EDIP (force field) predicts that Si (silicon) (space group Ia-3) (-1.5% equibiaxial strain in (001)) has a strain energy E_s of 1.620 meV atom⁻¹ and a ⟨σ_∥⟩ (tension positive) of -0.966 GPa.
PBE predicts that AuAgSn2 (space group P-6m2) has a D_calc of 9.427 g/cm^3, a mean NN distance of 2.861 Å, a unit cell dimension a of 4.411 Å, a lattice parameter c of 11.34 Å and a mean distance between the silver site and the 8 closest atoms of 2.900 Å.
PBEsol predicts that calcite-type sodium nitrate (pressurized to 8 GPa) (remark: doubtful) has a directionally averaged hole effective mass (harmonic mean) of 6.611 m_e.
PBE gives HfSiC2 (space group R3m) (fixed TiSiC2 cell) a minimum optical phonon frequency ω_min at the Γ point (imaginary modes negative) of 103.5 cm^-1.
PBEsol predicts that Pb2HfZrO6 (space group R3m) (+1% axial strain in the [11-20] direction) (remark: doubtful) has a directionally averaged hole effective mass (harmonic mean) of 0.826 m_e.
vdW-DF-C09 predicts that Ruddlesden-Popper barium orthostannate (space group I4/mmm) (-3.6% equibiaxial strain in (001)) has a strain energy E_s of 31.63 meV atom⁻¹ and a ⟨σ_∥⟩ (tension positive) of -9.208 GPa.
HSE06@PBE gives W2Mo2STe7 (space group Pm) (+2% uniaxial strain along [100], other dimensions held) a calculated band-gap energy of 1.05 eV.
rev-vdW-DF2 predicts that PbTiCSn (space group P3m1) (pressurized to 4 GPa) has a volumetric strain of -5.047 %.
r2SCAN+D4 predicts that AsF5 (space group I4/m) (-0.8% biaxial strain in the (001) plane) has a strain energy E_s of 0.137 meV atom⁻¹ and a ⟨σ_∥⟩ (tension positive) of -0.209 GPa.
PBE+U gives BaSr2V6O15 (space group C2) a unit cell dimension a of 16.55 Å, a b-axis length of 3.918 Å, a lattice parameter c of 9.540 Å and a β angle of the conventional unit cell of 102.1 °.
PET-OMAD-S (machine-learned potential) gives PdPt5Ge3 (space group Amm2) a mean atomic volume of 15.1 Å³/atom.
PBE gives Fe2P-type barium chloride a calculated band-gap energy of 4.58 eV.
PBE+U predicts that Rb2V2CrO7 (space group P-421m) has a unit cell dimension a of 9.046 Å and a lattice parameter c of 5.732 Å.
PW91 gives wurtzite GaP (space group P63mc) (+1.5% uniaxial strain along [1-100], other dimensions held) a calculated minimum vertical band gap of 1.213 eV. In the lab, GaP (P63mc) shows a band gap of 2.19 eV (nanostructure, film, 10 K, photoluminescence excitation).
SCAN gives BiSb6 (space group C2/m) an electronic density of states near the Fermi level (within about 0.2 eV) of 0.488 states/eV per atom.
PBE gives CaMgSi (calcium magnesium silicide) (space group Pnma) (uniaxially strained by +2.4% along [001], zero transverse strain) a calculated band-gap energy of 0.00 eV. When unstrained CaMgSi (Pnma) is measured, the band gap is 0.26 eV (photoemission).
PBE+D3(BJ) gives AlAsSe2Te2 (space group P-6m2) a D_calc of 6.083 g/cm^3, a mean NN distance of 2.733 Å, a unit cell dimension a of 3.644 Å, a lattice parameter c of 12.23 Å and a mean distance between the aluminum site and the 6 closest atoms of 2.592 Å.
PBE+D3 gives Ga5AlP6 (space group Cm) (-2% axial strain in the [010] direction) a directionally averaged hole effective mass (harmonic mean) of 0.231 m_e.
GW (G0W0 from PBE) gives wurtzite AlN (space group P63mc) a calculated minimum vertical band gap of 5.498 eV. Measurements on it find a band gap of 6.02 eV (wurtzite, 298 K).
PBEsol gives In3AlAs3Bi (space group Amm2) a B_0 of 51 GPa.
PBEsol predicts that InGa2Sb3 (space group Cm) (Cm ordering, 44% unlike pairs) has a unit cell dimension a of 22.95 Å, a b-axis length of 4.423 Å, a lattice parameter c of 7.662 Å, a D_calc of 5.609 g/cm^3, a mean NN distance of 2.673 Å and a β angle of the conventional unit cell of 109.4 °.
PBEsol predicts that Ta3VO10 (space group Pm) (-1.6% biaxial strain in the (001) plane) has a mean atomic volume of 13.1 Å³/atom.
PBEsol gives TiZrO4 (space group R-3m) a mean atomic volume of 10.0 Å³/atom.
PBEsol predicts that HfSi3C4 (space group P3m1) has a directionally averaged hole effective mass (harmonic mean) of 0.370 m_e.